First-principles data

We ran r2SCAN-L on niobium diselenide in R3m and found that its electronic DOS in a window of about ±0.2 eV centered on the Fermi energy is 0.749 states/eV per atom.
We ran DFT (LDA) on Ru2NiAgAl6 in Amm2 and found that its electronic DOS in a window of about ±0.2 eV centered on the Fermi energy is 0.156 states/eV per atom.
We ran SOGGA on Cu3SbS4 in P-43m (-3% biaxial strain in the (110) plane, other dimensions held) and found that its electronic DOS in a window of about ±0.2 eV centered on the Fermi energy is 0.261 states/eV per atom.
When AlB3N2P2 in Pmm2 is calculated with GFN1-xTB (tight binding), the electronic DOS in a window of about ±0.2 eV centered on the Fermi energy is 0.150 states/eV per atom.
When V2Rh3 in Immm is calculated with DFT (LDA), the electronic DOS in a window of about ±0.2 eV centered on the Fermi energy is 1.089 states/eV per atom.
We ran r2SCAN+SOC on intermetallic Cd2LuPt in Cmcm and found that its electronic DOS in a window of about ±0.2 eV centered on the Fermi energy is 0.413 states/eV per atom.
When PtTa2Te5Se in Cm is calculated with optB86b-vdW, the electronic DOS in a window of about ±0.2 eV centered on the Fermi energy is 0.237 states/eV per atom.
When Ga3AlN2As2 in Pm (+2% biaxial strain in the (001) plane) is calculated with DFT-r2SCAN, the electronic DOS in a window of about ±0.2 eV centered on the Fermi energy is 0.018 states/eV per atom, the strain energy Es is 8.386 meV per atom and the mean biaxial stress (tension positive) is 4.021 GPa.
When intermetallic Pd7Sn3 in C2/m (+3% biaxial strain in the (001) plane, other dimensions held) is calculated with DFT-r2SCAN, the electronic DOS in a window of about ±0.2 eV centered on the Fermi energy is 0.412 states/eV per atom, the strain energy Es is 27.18 meV per atom and the mean biaxial stress (tension positive) is 8.000 GPa.
We ran rSCAN on TiAl5TaMn2 in Cm and found that its electronic DOS in a window of about ±0.2 eV centered on the Fermi energy is 0.632 states/eV per atom.
We ran vdW-DF2 on HfVSe3Te in P3m1 and found that its electronic DOS in a window of about ±0.2 eV centered on the Fermi energy is 0.479 states/eV per atom, its spin polarisation in the vicinity of the Fermi level is 82.87 % and its highest spin moment of any atom is 1.361 Bohr magnetons.
We ran DFT-HSE06 on BaMgAg2Al in I-4m2 and found that its electronic DOS in a window of about ±0.2 eV centered on the Fermi energy is 0.420 states/eV per atom.
When Ta9Ir in C2/m (+2% uniaxial strain along [010], other dimensions held) is calculated with DFT-r2SCAN, the electronic DOS in a window of about ±0.2 eV centered on the Fermi energy is 0.861 states/eV per atom, the strain energy Es is 6.599 meV per atom and the uniaxial stress (+ tensile, − compressive) is 5.939 GPa.
When YPt3Ge in P4mm is calculated with DFT-r2SCAN, the electronic DOS in a window of about ±0.2 eV centered on the Fermi energy is 0.387 states/eV per atom, the G_VRH is 52.81 GPa, the isotropic Young's modulus in the Voigt–Reuss–Hill (VRH) scheme is 139.8 GPa, the elastic stiffness c11 is 211.4 GPa, the elastic stiffness c12 is 100.8 GPa and the elastic stiffness c13 is 90.37 GPa.
When iron palladium selenide (FePd2Se2) in Ibam is calculated with DFT-HSE06, the electronic DOS in a window of about ±0.2 eV centered on the Fermi energy is 0.321 states/eV per atom, the spin polarisation in the vicinity of the Fermi level is 19.95 % and the highest spin moment of any atom is 2.845 Bohr magnetons.
We ran vdW-DF-C09 on zirconium telluride (Zr5Te4) in I4/m (+0.8% biaxial strain in the (001) plane) and found that its electronic DOS in a window of about ±0.2 eV centered on the Fermi energy is 0.648 states/eV per atom.
When intermetallic Pd2CuSn in Fm-3m is calculated with TPSS, the electronic DOS in a window of about ±0.2 eV centered on the Fermi energy is 0.390 states/eV per atom and the Fermi-surface average of vF is 9.035 10⁵ m/s.
When intermetallic TaZr4W5 in P4/mmm (on the lattice of TaNb4W5) is calculated with DFT-PBEsol, the electronic DOS in a window of about ±0.2 eV centered on the Fermi energy is 1.255 states/eV per atom, the G_VRH is 60.87 GPa, the isotropic Young's modulus in the Voigt–Reuss–Hill (VRH) scheme is 169.0 GPa, the elastic stiffness c11 is 337.6 GPa, the elastic stiffness c12 is 203.5 GPa and the elastic stiffness c13 is 212.1 GPa.
We ran DFT (LDA) on C11b Cr2Al in I4/mmm (at 6 GPa) and found that its electronic DOS in a window of about ±0.2 eV centered on the Fermi energy is 0.850 states/eV per atom and its Fermi-surface average of vF is 2.757 10⁵ m/s.
We ran DFT-PBEsol on cesium copper iridium bromide (Cs2CuIrBr6) in Fm-3m and found that its electronic DOS in a window of about ±0.2 eV centered on the Fermi energy is 0.465 states/eV per atom.
We ran MVS on tungsten sulfide (W2S3) in P21/m (+1% biaxial strain in the (001) plane) and found that its electronic DOS in a window of about ±0.2 eV centered on the Fermi energy is 0.238 states/eV per atom.
When intermetallic CaLa2Zn6 in P6/mmm (-0.75% uniaxial strain along [0001]) is calculated with mBEEF, the electronic DOS in a window of about ±0.2 eV centered on the Fermi energy is 0.711 states/eV per atom.
We ran DFT-PBEsol on Hf3ZrCN2 in R3m (remark: doubtful: the cell's symmetry or starting geometry may have kept it from a lower structure) and found that its electronic DOS in a window of about ±0.2 eV centered on the Fermi energy is 0.552 states/eV per atom.
When α-ferric oxide (at 5 GPa) is calculated with HLE17 (remark: doubtful: the result may owe much to the strain of another method's geometry), the electronic DOS in a window of about ±0.2 eV centered on the Fermi energy is 0.462 states/eV per atom, the spin polarisation in the vicinity of the Fermi level is 0.31 % and the highest spin moment of any atom is 4.028 Bohr magnetons. Experimentally, Fe2O3 (α, corundum, R-3c) at ambient pressure has an ordered moment of 5 μB (for Fe).
When Fe2WCSn in P4/mmm is calculated with DFT-r2SCAN, the electronic DOS in a window of about ±0.2 eV centered on the Fermi energy is 0.550 states/eV per atom, the spin polarisation in the vicinity of the Fermi level is -70.19 %, the G_VRH is 100.7 GPa, the isotropic Young's modulus in the Voigt–Reuss–Hill (VRH) scheme is 257.6 GPa, the elastic stiffness c11 is 331.0 GPa and the elastic stiffness c12 is 135.2 GPa.
When intermetallic UPdSn in P63/mmc is calculated with LDA+SOC, the electronic DOS in a window of about ±0.2 eV centered on the Fermi energy is 1.871 states/eV per atom, the highest spin moment of any atom is 1.947 Bohr magnetons and the highest atom-resolved orbital moment mL in absolute value is 1.055 Bohr magnetons. In the lab, UPdSn (antiferromagnetic phase, P63mc) shows an ordered moment of 2 μB (for U).
When ZrVCu2Pb4 in P4mm is calculated with DFT-PBEsol, the electronic DOS in a window of about ±0.2 eV centered on the Fermi energy is 0.665 states/eV per atom, the spin polarisation in the vicinity of the Fermi level is 23.69 %, the elastic stiffness c11 is 111.7 GPa, the elastic stiffness c12 is 59.59 GPa, the elastic stiffness c13 is 63.15 GPa and the elastic stiffness c33 is 120.0 GPa.
We ran PBEsol+SOC on Zr2MnIr2NiAl2 in P-4m2 and found that its electronic DOS in a window of about ±0.2 eV centered on the Fermi energy is 0.519 states/eV per atom.
We ran DFT-r2SCAN on intermetallic CdZn5 in Cmmm and found that its electronic DOS in a window of about ±0.2 eV centered on the Fermi energy is 0.292 states/eV per atom.
We ran DFT-r2SCAN on intermetallic Pd4AuCuSn2 in Pmmm (-1.5% biaxial strain in the (001) plane) and found that its electronic DOS in a window of about ±0.2 eV centered on the Fermi energy is 0.525 states/eV per atom, its strain energy Es is 3.677 meV per atom and its mean biaxial stress (tension positive) is -2.615 GPa.
When intermetallic OsNi6Cu in P4/mmm is calculated with DFT-PBEsol, the electronic DOS in a window of about ±0.2 eV centered on the Fermi energy is 1.242 states/eV per atom, the G_VRH is 109.4 GPa, the isotropic Young's modulus in the Voigt–Reuss–Hill (VRH) scheme is 285.9 GPa, the elastic stiffness c11 is 340.7 GPa, the elastic stiffness c12 is 204.4 GPa and the elastic stiffness c13 is 199.5 GPa.
When intermetallic TiCo3 in I4/mmm is calculated with DFT-PBEsol, the electronic DOS in a window of about ±0.2 eV centered on the Fermi energy is 1.277 states/eV per atom, the Fermi-surface average of vF is 2.112 10⁵ m/s, the spin polarisation in the vicinity of the Fermi level is -58.78 %, the G_VRH is 80.38 GPa, the isotropic Young's modulus in the Voigt–Reuss–Hill (VRH) scheme is 213.7 GPa and the elastic stiffness c11 is 267.4 GPa.